First-principles data

InAl3Ni4 (Im-3m, no. 229) by DFT (PBEsol) => ρ 7.084 g/cm3, average nearest-neighbor distance ⟨dNN⟩ 2.540 Å, cell length a 5.866 Å, mean distance between the indium site and the 8 closest atoms 2.540 Å
Zn5Mg3Te8 (Pmm2, no. 25), ordered, space group Pmm2, 58% unlike pairs by HSE06@PBE => calculated direct gap Eg,dir 2.374 eV
Fe6TiGe6 (P6/mmm, no. 191) by TPSS => net spin moment 0.9 μ_B/atom
Bi6S2Se3Te4 (Cm, no. 8) by PBE+D3 => calculated Eg 0.2 eV
W2GeSiO8 (Cmm2, no. 35) by DFT (PBEsol) => formation enthalpy -2.0 eV/atom
VTaO5 (Cmcm, no. 63), 6 GPa by DFT (PBEsol) => V/N 15 Å^3/atom; vs measured: VTaO5 (Pnma) at ambient pressure: volume = 16.19 Å³/atom (diffraction)
Sc4SSeTe4 (C2/m, no. 12) by DFT (r2SCAN) => density of states N(E) averaged over approximately EF ± 0.2 eV 0.100 states/eV per atom
B1 potassium bromide by SevenNet-0 (machine-learned potential) => vL (polycrystal) 2.427 km s⁻¹, vt (polycrystal) 1.560 km s⁻¹, ΘD (elastic) 151.2 K; vs measured: longitudinal speed of sound = 3.032 km/s (NaCl structure, polycrystal, derived from elastic constants and density, VRH average), transverse speed of sound = 1.696 km/s (rock salt, single crystal, 300 K, Hill average of single-crystal constants, ultrasonic pulse), Debye temperature = 177 K (calorimetric, low-temperature limit)
PtPdSn8 (C222), +1% uniaxial strain along [100] by PET-OMat-S (machine-learned potential) => elastic strain energy 0.546 meV per atom, uniaxial stress σ (positive in tension) 0.673 GPa
BiHgMg (F-43m, no. 216) by PBEsol+SOC (remark: without LO-TO splitting) => highest phonon wavenumber at q = 0 (without LO–TO splitting) 132 cm-1
orthorhombic La-123, biaxially strained by +1.6% in the (001) plane by DFT (PBEsol) => longest O bond length in the first coordination shell 2.003 Å, lattice strain Δd/d0 of the (001) planes -1.230 %
Al2Ga4P3As3 (P3m1, no. 156) by DFT (PBE) => V/N 22 Å^3/atom
SnCuAg (P3m1, no. 156), with the lattice vectors of AgCuAl by DFT (LDA) => calculated Eg 0.0 eV
ZnSnO3 (R32), -3.6% biaxial strain in the (0001) plane, other dimensions held by DFT (PBE) => electron effective mass 0.20 m₀
Ga2Co3Fe3C (P4mm, no. 99), 3 GPa by DFT (PBE) => density of states N(E) averaged over approximately EF ± 0.2 eV 0.668 states/eV per atom, spin polarisation of the electronic states near the Fermi level -64.54 %, maximum spin magnetic moment on a single atom 2.274 μB
NbLi7O6 (R3, no. 146), biaxially strained by +2% in the (0001) plane by DFT (PBEsol) (remark: doubtful) => electron effective mass 2.56 m₀
Zn2SSe (P3m1) by DFT (LDA) => calculated direct gap Eg,dir 1.635 eV
NbWAl6 (P4/mmm) by PET-OMat-S (machine-learned potential) => lowest optical-branch frequency at the BZ center (negative for an imaginary mode) 114.4 cm-1
Ti2CN (P4/mmm) by PET-MAD-S 1.6 (machine-learned potential) => lowest optical-branch frequency at the BZ center (negative for an imaginary mode) 250.4 cm-1
SnGe (Fm-3m, no. 225) by DFT (PBE) => V/N 24 Å^3/atom
Ga3InSeS3 (P3m1, no. 156), biaxially strained by +0.8% in the (0001) plane by PBE+D3(BJ) => calculated Eg 1.0 eV
TlPbI3 (thallium lead iodide) (Pm-3m, no. 221), 2 GPa by GW (G0W0@PBE) => calculated Eg 1.2 eV; vs measured: TlPbI3 (Cmcm) at ambient pressure: band gap = 2.3 eV (indirect)
Sn6Cu3AuCo2 (P312, no. 149) by MACE-MPA-0 (machine-learned potential) => formation enthalpy 0.0 eV/atom
BaTiO3 (Amm2), +3.6% biaxial strain in the (001) plane by HSEsol => calculated direct gap Eg,dir 3.734 eV; vs measured: unstrained BaTiO3 (tetragonal, P4mm): smallest direct gap = 3.13 eV (single crystal, 298 K, from k^2 extrapolation, optical absorption edge)
Sn2Ge5Si (P3m1, no. 156), biaxially strained by -1.6% in the (0001) plane by GFN1-xTB (tight binding) => elastic strain energy 4.989 meV per atom, half-trace of the in-plane stress tensor (compression negative) -1.897 GPa
SiTi (Fm-3m, no. 225), biaxially strained by -1.5% in the (001) plane by DFT (PBE) => lowest optical-branch frequency at the BZ center (negative for an imaginary mode) 386.0 cm-1
Ga2PAs (Pmn2_1, no. 31) by PET-OMat-S (machine-learned potential) => formation enthalpy -0.4 eV/atom
cubic cesium lead trifluoride (Pm-3m, no. 221), biaxially strained by +1.5% in the (001) plane, cell otherwise fixed by PBE+D3 => calculated Eg 2.9 eV
CsMnI3 (cesium manganese iodide) (P6_3/mmc, no. 194), biaxially strained by +1% in the (0001) plane by DFT (r2SCAN) => maximum spin magnetic moment on a single atom 4.463 μB, elastic strain energy 0.808 meV per atom, half-trace of the in-plane stress tensor (compression negative) 0.284 GPa; vs measured: unstrained CsMnI3 (P63/mmc): ordered moment = 3.7 μB (for Mn, at a low temperature, by neutron scattering)
Pd2EuGe2 (P4/nmm, no. 129), biaxially strained by +0.75% in the (110) plane by DFT (PBE) => net spin moment 1.4 μ_B/atom
face-centered cubic iridium by BLYP => elastic stiffness coefficient c44 208.7 GPa, Poisson's ratio from the Hill-averaged bulk and shear moduli 0.246, vL (polycrystal) 5.084 km s⁻¹, vt (polycrystal) 2.952 km s⁻¹, ΘD (elastic) 393.5 K; vs measured: C44 = 262 GPa (fcc), Poisson's ratio = 0.25 (polycrystal, 298 K), longitudinal speed of sound = 5.38 km/s (298 K), transverse speed of sound = 3042 m/s (polycrystal, 293 K), Debye temperature = 420 K (cubic)
Ni3PtTi4Si4 (Pm, no. 6) by DFT (r2SCAN) => V/N 13 Å^3/atom